PBEsol run on delafossite ScCuO2 [R-3m] finished: mean atomic volume = 12.6 A^3/atom [measured: volume = 12.75 Å³/atom (diffraction)]
PBEsol run on TaMoAu2 [Cmmm] finished: near-Fermi-level density of states (DOS, window half-width ≈ 0.2 eV) = 0.855 states/eV per atom, avg. Fermi velocity v_F = 4.238 10⁵ m/s, isotropic shear modulus μ (Hill approximation) = 79.10 GPa, Young's modulus (Voigt–Reuss–Hill average) = 212.8 GPa, Poisson's ratio (Voigt–Reuss–Hill average) = 0.345, longitudinal sound speed in the polycrystalline material = 4.436 km s⁻¹
PET-OMAD-S (machine-learned potential) run on Cd2HgS2Se [Imm2] finished: K_0 = 56 GPa
r2SCAN run on NaS [P-1] finished: static dielectric constant = 6.2
PBEsol run on YCo3B2 [P6/mmm] finished: basal-plane resistivity due to electron-phonon scattering at 300 K = 52.44 micro-ohm cm, phonon-limited resistivity along the c axis at 300 K = 5.829 micro-ohm cm, λ_ep = 0.292, electron mean free path (EMFP) at 300 K = 8.059 nm
LDA run on CdZn3Te4 [P-4m2] finished: calculated bandgap energy = 1.04 eV
HSE06 run on antiperovskite Sc3InN [Pm-3m] finished: calculated bandgap energy = 0.00 eV
r2SCAN run on CoCuAl5 [Cm] finished: calculated bandgap energy = 0.00 eV
LDA run on MgGa2Se4 [P-42m] finished: θ_D from the mean sound velocity = 241.3 K
rVV10 run on PbSe [R-3m] finished: calculated bandgap energy = 0.00 eV [measured: PbSe (phase not stated): band gap = 0.27 eV (bulk)]
PET-OMAD-S+D3(BJ) (machine-learned potential) run on BiSbSSe2 [P3m1] finished: second-order elastic constant C44 = 18.53 GPa, Poisson's ratio (Voigt–Reuss–Hill average) = 0.321
rSCAN run on MnRhPtGa [F-43m], in the unit cell of MnRhPtAl finished: near-Fermi-level density of states (DOS, window half-width ≈ 0.2 eV) = 0.300 states/eV per atom, avg. Fermi velocity v_F = 6.594 10⁵ m/s, spin polarization near E_F = 33.35 %, largest local spin magnetic moment μ_spin = 3.953 μB
r2SCAN+rVV10 run on WOBr3 [C2/m], +1% uniaxial deformation along [100] finished: first-shell Br bond distance (max.) = 2.641 Å
r2SCAN+D3(BJ) run on hcp Au [P63/mmc], -1% uniaxial strain along [11-20] finished: near-Fermi-level density of states (DOS, window half-width ≈ 0.2 eV) = 0.276 states/eV per atom, avg. Fermi velocity v_F = 14.03 10⁵ m/s
rev-vdW-DF2 run on Zr2TiS3H3I3 [Cm] finished: E_form = -1.16 eV/atom
r2SCAN+rVV10 run on NiAl2 [Fm-3m] finished: mean atomic volume = 14.9 A^3/atom